Simulation summary

Calculations on WCrB8 (C2/m) (+1.2% biaxial strain in the (001) plane) with MACE-MPA-0 (machine-learned potential) yield an E(ε) − E(0) of 4.388 meV atom⁻¹ and a mean in-plane normal stress in the tension-positive convention of 7.125 GPa. With GGA-PBEsol, we obtain for orthorhombic NbP₃Ta₂ (Amm2) an E_f of -1.1 eV atom⁻¹. Calculations on tetragonal O₄TaV (I4₁md) (using the TaNbO₄ cell parameters) with GGA-PBEsol yield a net spin moment of 0.3 Bohr magnetons per atom. With r²SCAN, we obtain for monoclinic BiNaO₆Ti₂ (C2/m) (under biaxial strain of +2% in the (100) plane, other dimensions fixed) (remark: doubtful) a hole eff. mass (directional harmonic avg.) of 1.165 m_0. Calculations on cubic InTe (Fm3̄m) (ε_biax = -0.5% in the (001) plane) with DFT-LDA yield a volume of 28 Å³ per atom. In the lab, unstrained InTe (Fm-3m) shows a volume of 29.22 Å³/atom (diffraction). With GGA-PBEsol, we obtain for tetragonal HfO₆SnSr₂ (I4/m) a density of 7.051 g/cc, a ⟨d_NN⟩ of 2.164 angstrom, an a-axis length of 5.703 angstrom, a c-axis length of 8.233 angstrom and a mean bond length between the Hf site and its 6 nearest neighbours of 2.067 angstrom. Calculations on rhombohedral Ge₂MgO₆Zn (R3) (using the MgZnSn₂O₆ cell parameters) with GGA-PBEsol yield a c33 of 8.33 GPa and a c44 of 27.14 GPa. Calculations on Ru2CoNiSi8 (R-3m) with GGA-PBEsol yield a volume of 14 Å³ per atom. With GGA-PBE, we obtain for cubic ClTl (Fm3̄m) a volume of 35 Å³ per atom. Experiment gives ClTl (Pm-3m) a volume of 29.68 Å³/atom (diffraction). Calculations on orthorhombic Ag₃BiIn₃Sb (Pmm2) with PBE+SOC (remark: doubtful: the k-mesh, or the interpolation on it, may be too coarse) yield a D(E) averaged from about 0.2 eV below to about 0.2 eV above E_F of 0.389 states/eV per atom. Calculations on Zr3PtNi2Ga3 (P-62c) with GGA-PBE yield an E_f of -0.7 eV atom⁻¹. Calculations on ScBN2 (P3m1) with rSCAN (remark: doubtful) yield an average electron effective mass of 0.97 m_0. Calculations on rock-salt NNb (using the HfN cell parameters) with PW91 yield a Poisson's ratio (Voigt–Reuss–Hill average) of 0.307, an isotropic aggregate V_P of 6.726 km s⁻¹, a polycrystalline transverse sound velocity of 3.551 km s⁻¹ and an elastic Debye temperature θ_D of 520.9 K. In the lab, unstrained NNb (Fm-3m) shows a Poisson's ratio of 0.26 (sound velocity) and a Debye temperature of 363 K (calorimetric, heat capacity). In the lab, unstrained NNb (hexagonal epsilon-NNb, P63/mmc) shows a longitudinal speed of sound of 8.77 km/s (ceramic, 300 K, ultrasonic interferometry) and a transverse speed of sound of 4.91 km/s (ceramic, 300 K, ultrasonic interferometry). With DFT-LDA, we obtain for trigonal Cu₂O₅SnZn (P3m1) (remark: doubtful: it includes the strain energy of another functional's geometry) an E_f of -1.2 eV atom⁻¹. With r²SCAN, we obtain for tetragonal HgSTeZn (P4̄m2) a volume of 27 Å³ per atom. With DFT-LDA, we obtain for orthorhombic Co₃Cu₂Pt (Cmmm) a net spin moment of 0.8 Bohr magnetons per atom. Calculations on rhombohedral PbSi₃ (R3m) with GGA-PBE yield a D(E) averaged from about 0.2 eV below to about 0.2 eV above E_F of 0.109 states/eV per atom. Calculations on Heusler AuCuZn2 (Fm-3m) with GGA-PBE yield a volume of 15 Å³ per atom. As measured, it has a volume of 14.38 Å³/atom (diffraction). Calculations on tetragonal AgAlCoTi (P4mm) with DFT-LDA yield a net spin moment of 0.0 Bohr magnetons per atom. With r²SCAN, we obtain for Ta2ReMoP4 (P3m1) a density of 10.63 g/cc, a ⟨d_NN⟩ of 2.471 angstrom, an a-axis length of 3.282 angstrom, a c-axis length of 12.85 angstrom and a mean bond length between the Re site and its 6 nearest neighbours of 2.440 angstrom. Calculations on TaWCSi (C2/m) with MACE-MPA-0 (machine-learned potential) yield a Voigt–Reuss–Hill shear modulus of 92.65 GPa, a Hill-averaged Young's modulus of 248.2 GPa, a Poisson's ratio (Voigt–Reuss–Hill average) of 0.339, an isotropic aggregate V_P of 5.415 km s⁻¹, a polycrystalline transverse sound velocity of 2.670 km s⁻¹ and an elastic Debye temperature θ_D of 380.2 K. With PBE+D4, we obtain for Al2Se3 (R3) a volume of 24 Å³ per atom. In experiments on Al2Se3 (Cc), the volume is 24.63 Å³/atom (diffraction). With PET-OMat-S (machine-learned potential), we obtain for monoclinic Co₃Ge₄Pt (Pm) a volume of 14 Å³ per atom. Calculations on orthorhombic AlHf₂Zr (Pmm2) (ε_biax = -1.6% in the (010) plane) with GGA-PBEsol yield a D(E) averaged from about 0.2 eV below to about 0.2 eV above E_F of 0.868 states/eV per atom, an average band velocity magnitude at E_F of 2.636 10⁵ m/s, an E(ε) − E(0) of 6.242 meV atom⁻¹ and a mean in-plane normal stress in the tension-positive convention of -3.038 GPa.